DFT results

[GW (G0W0 from PBE)] rhombohedral GeSe in R3m (remark: doubtful: the step to a band edge, which was taken from another method's bands, may not hold here): theoretical smallest direct gap = 0.270 eV; vs expt.: GeSe (Pnma): smallest direct gap = 1.15 eV (single crystal, room-temperature absorption)
[GW (G0W0 from PBE)] rhombohedral KNbO3 in R3m: theoretical smallest direct gap = 4.338 eV
[rev-vdW-DF2] SrMg2Sb2 in P-3m1: theoretical smallest direct gap = 1.204 eV
[PBE0@PBE] MgZnSSe in P3m1, -1% biaxial strain in the (0001) plane: theoretical smallest direct gap = 3.480 eV
[mBJ] CdHgS2 in P-4m2: theoretical smallest direct gap = 1.558 eV
[PBE+D3(BJ)] 2H-AlN, -2% equibiaxial strain in (0001): theoretical smallest direct gap = 4.577 eV; vs expt.: unstrained AlN (wurtzite, P63mc): band gap = 6.2 eV (300 K, direct)
[DFT (PBEsol)] InCl in Cmcm: theoretical smallest direct gap = 1.044 eV
[GW (G0W0 from PBE)] Si-I, 4 GPa: theoretical smallest direct gap = 3.212 eV; vs expt.: Si (Fd-3m) at ambient pressure: smallest direct gap = 3.4 eV (300 K)